Computed values

At the MACE-MPA-0 (machine-learned potential) level, BaCd$_2$PSb [P3m1, no. 156] shows an elastic constant C44 of 21.41 GPa.
At the SevenNet-0 (machine-learned potential) level, W$_8$CoPdSi$_2$ [P422, no. 89] shows an elastic constant C44 of 69.40 GPa.
At the SevenNet-l3i5 (machine-learned potential) level, Sc$_2$AlN$_3$ [I4/mmm, no. 139] shows an elastic constant C44 of 157.2 GPa, a Poisson's ratio (Hill average) of 0.237, a longitudinal speed of sound in a polycrystal of 9.810 km/s, a transverse speed of sound in a polycrystal of 5.758 km/s and an elastic Debye temperature of 863.5 K.
At the PET-OMat-S (machine-learned potential) level, Ga7AlSb8 [P-4m2] shows an elastic constant C44 of 37.44 GPa.
According to PET-OMat-S (machine-learned potential), CoMn$_3$Te$_4$ [P$\bar{3}$m1, no. 164] (remark: not the ground state) has an elastic constant C44 of 29.92 GPa.
At the PET-OMat-S (machine-learned potential) level, ordered InP$_{0.2}$Sb$_{0.8}$ [R3m, no. 160] shows an elastic constant C44 of 15.54 GPa.
According to MACE-MPA-0 (machine-learned potential), In2BP2As [I-4m2] has an elastic constant C44 of 14.67 GPa, a Poisson's ratio (Hill average) of 0.390, a Vickers hardness (empirical estimate) of 2.488 GPa, a longitudinal speed of sound in a polycrystal of 4.346 km/s, a transverse speed of sound in a polycrystal of 1.849 km/s and an elastic Debye temperature of 223.2 K.
At the PET-OMat-S (machine-learned potential) level, RuCuAl [I4mm, no. 107] shows an elastic constant C44 of 95.99 GPa and a Poisson's ratio (Hill average) of 0.353.
According to PET-OMat-S (machine-learned potential), WRuSi [P$\bar{6}$2m, no. 189] has an elastic constant C44 of 103.1 GPa, a Poisson's ratio (Hill average) of 0.307, a longitudinal speed of sound in a polycrystal of 5.789 km/s, a transverse speed of sound in a polycrystal of 3.057 km/s and an elastic Debye temperature of 420.7 K.
At the PBEsol level, ordered Si$_{0.5}$Ge$_{0.5}$ [P6$_3$mc, no. 186] (at the lattice parameters of SiSn) shows an elastic constant C44 of 33.73 GPa, a Poisson's ratio (Hill average) of -0.079, a longitudinal speed of sound in a polycrystal of 4.820 km/s, a transverse speed of sound in a polycrystal of 3.531 km/s and an elastic Debye temperature of 378.4 K.
According to PET-MAD-S 1.6 (machine-learned potential), Zr$_4$C$_3$Si [P6$_3$/mmc, no. 194] has an elastic constant C44 of 131.0 GPa, a Poisson's ratio (Hill average) of 0.243, a longitudinal speed of sound in a polycrystal of 7.197 km/s, a transverse speed of sound in a polycrystal of 4.192 km/s and an elastic Debye temperature of 564.3 K.
In experiments on Pt (Fm-3m), the C44 is 76 GPa (fcc), the Poisson's ratio is 0.377 (293 K), the longitudinal speed of sound is 3.96 km/s (polycrystal, 293 K), the transverse speed of sound is 1.67 km/s (298 K) and the Debye temperature is 230 K (approximate value). At the LAK level, Pt [Fm-3m] shows an elastic constant C44 of 31.71 GPa, a Poisson's ratio (Hill average) of 0.430, a longitudinal speed of sound in a polycrystal of 3.522 km/s, a transverse speed of sound in a polycrystal of 1.232 km/s and an elastic Debye temperature of 165.3 K.
At the MACE-MPA-0 (machine-learned potential) level, Co6SnGeSi [P-6] shows an elastic constant C44 of 70.35 GPa, a Poisson's ratio (Hill average) of 0.368, a longitudinal speed of sound in a polycrystal of 5.071 km/s, a transverse speed of sound in a polycrystal of 2.315 km/s and an elastic Debye temperature of 333.1 K.
At the SevenNet-0 (machine-learned potential) level, Ti4V2CN [P-3m1] shows an elastic constant C44 of 27.91 GPa.
According to PBE, ordered Sn$_{0.375}$Ge$_{0.375}$Si$_{0.25}$ [P3m1, no. 156] (remark: doubtful) has an elastic constant C44 of 19.60 GPa, a Poisson's ratio (Hill average) of 0.270, a Vickers hardness (empirical estimate) of 4.140 GPa, a longitudinal speed of sound in a polycrystal of 4.260 km/s, a transverse speed of sound in a polycrystal of 2.392 km/s and an elastic Debye temperature of 263.2 K.
According to PET-MAD-S 1.6 (machine-learned potential), Pb$_3$Si$_3$N$_8$ [R3, no. 146] has an elastic constant C44 of 46.71 GPa, a Poisson's ratio (Hill average) of 0.356, a longitudinal speed of sound in a polycrystal of 5.255 km/s, a transverse speed of sound in a polycrystal of 2.487 km/s and an elastic Debye temperature of 354.8 K.
According to PBE, In$_2$GaSb$_3$ [I$\bar{4}$m2, no. 119] (remark: doubtful) has an elastic constant C44 of 26.88 GPa, a Poisson's ratio (Hill average) of 0.277, a Vickers hardness (empirical estimate) of 3.086 GPa, a longitudinal speed of sound in a polycrystal of 3.514 km/s, a transverse speed of sound in a polycrystal of 1.952 km/s and an elastic Debye temperature of 199.2 K.
At the MACE-MPA-0 (machine-learned potential) level, TiSi$_5$N$_8$ [R$\bar{3}$m, no. 166] shows an elastic constant C44 of 203.9 GPa, a Poisson's ratio (Hill average) of 0.206, a longitudinal speed of sound in a polycrystal of 12.06 km/s, a transverse speed of sound in a polycrystal of 7.336 km/s and an elastic Debye temperature of 1163 K.
According to PET-OMAD-S+D3(BJ) (machine-learned potential), NaVSeS [P$\bar{6}$m2, no. 187] has an elastic constant C44 of 50.36 GPa, a Poisson's ratio (Hill average) of 0.229, a longitudinal speed of sound in a polycrystal of 5.655 km/s, a transverse speed of sound in a polycrystal of 3.353 km/s and an elastic Debye temperature of 435.3 K.
According to SevenNet-0 (machine-learned potential), ordered Mg$_{0.5}$Zn$_{0.5}$SnO$_3$ [R3, no. 146] has an elastic constant C44 of 38.57 GPa, a Poisson's ratio (Hill average) of 0.340, a longitudinal speed of sound in a polycrystal of 5.962 km/s, a transverse speed of sound in a polycrystal of 2.932 km/s and an elastic Debye temperature of 430.2 K.
At the PET-OMat-S (machine-learned potential) level, WMoN2 [P-3m1] shows an elastic constant C44 of 281.0 GPa.
According to SevenNet-l3i5 (machine-learned potential), NaYPb2O6 [P4/mmm] has an elastic constant C44 of 29.96 GPa, a Poisson's ratio (Hill average) of 0.331, a longitudinal speed of sound in a polycrystal of 4.991 km/s, a transverse speed of sound in a polycrystal of 2.506 km/s and an elastic Debye temperature of 339.4 K.
According to PET-OMAD-S+D3(BJ) (machine-learned potential), ordered InSe$_{0.5}$S$_{0.5}$ [P$\bar{3}$m1, no. 164] has an elastic constant C44 of 14.39 GPa.
Experiment gives Rh (Fm-3m) a C44 of 184 GPa (single crystal), a Poisson's ratio of 0.26 (polycrystal, 295 K), a longitudinal speed of sound of 6 km/s (polycrystal), a transverse speed of sound of 3.64 km/s and a Debye temperature of 480 K (0 K). At the LDA level, fcc elemental rhodium shows an elastic constant C44 of 222.9 GPa, a Poisson's ratio (Hill average) of 0.263, a longitudinal speed of sound in a polycrystal of 6.615 km/s, a transverse speed of sound in a polycrystal of 3.752 km/s and an elastic Debye temperature of 524.2 K.
At the PBEsol level, IrNi [P4/mmm, no. 123] (at the lattice parameters of CoNi) shows an elastic constant C44 of 310.5 GPa, a largest spin moment on one atom of 0.000 μB, a Poisson's ratio (Hill average) of 0.332, a longitudinal speed of sound in a polycrystal of 7.081 km/s, a transverse speed of sound in a polycrystal of 3.554 km/s and an elastic Debye temperature of 544.2 K.
At the MACE-MPA-0+D3(BJ) (machine-learned potential) level, In2GaAlS6 [P-6m2] shows an elastic constant C44 of 38.98 GPa, a Poisson's ratio (Hill average) of 0.343, a longitudinal speed of sound in a polycrystal of 5.664 km/s, a transverse speed of sound in a polycrystal of 2.769 km/s and an elastic Debye temperature of 337.9 K.
At the SevenNet-0+D3(BJ) (machine-learned potential) level, ScBiGa$_2$O$_6$ [R3, no. 146] shows an elastic constant C44 of 57.22 GPa, a Poisson's ratio (Hill average) of 0.311, a longitudinal speed of sound in a polycrystal of 5.648 km/s, a transverse speed of sound in a polycrystal of 2.959 km/s and an elastic Debye temperature of 437.1 K.
According to PET-OMAD-S+D3(BJ) (machine-learned potential), ordered AlAs$_{0.5}$Sb$_{0.5}$ [P$\bar{4}$m2, no. 115] has an elastic constant C44 of 43.15 GPa, a Poisson's ratio (Hill average) of 0.278, a Vickers hardness (empirical estimate) of 4.915 GPa, a longitudinal speed of sound in a polycrystal of 5.052 km/s, a transverse speed of sound in a polycrystal of 2.802 km/s and an elastic Debye temperature of 317.4 K.
According to MACE-MPA-0 (machine-learned potential), ordered Al$_{0.5}$In$_{0.5}$GaO$_3$ [R3, no. 146] has an elastic constant C44 of 72.33 GPa, a Poisson's ratio (Hill average) of 0.307, a longitudinal speed of sound in a polycrystal of 7.014 km/s, a transverse speed of sound in a polycrystal of 3.704 km/s and an elastic Debye temperature of 564.8 K.
At the MACE-MPA-0 (machine-learned potential) level, ScCu$_2$GaO$_4$ [P$\bar{3}$m1, no. 164] shows an elastic constant C44 of 25.56 GPa, a Poisson's ratio (Hill average) of 0.344, a longitudinal speed of sound in a polycrystal of 6.119 km/s, a transverse speed of sound in a polycrystal of 2.984 km/s and an elastic Debye temperature of 431.0 K.
According to SevenNet-0 (machine-learned potential), ordered Sr$_{0.5}$Ca$_{0.5}$SnO$_3$ [P4/mmm, no. 123] has an elastic constant C44 of 66.65 GPa, a Poisson's ratio (Hill average) of 0.268, a longitudinal speed of sound in a polycrystal of 6.650 km/s, a transverse speed of sound in a polycrystal of 3.746 km/s and an elastic Debye temperature of 518.9 K.
Experimentally, HfO2 (phase not stated) has a Poisson's ratio of 0.2. According to SevenNet-0 (machine-learned potential), rutile hafnium(IV) oxide has an elastic constant C44 of 90.90 GPa and a Poisson's ratio (Hill average) of 0.293.